Benchmark for CePd3In2 (Pnma)

Volume
- calculated, r²SCAN: 19.8 Å³/atom
- experiment: 19.53 Å³/atom (diffraction)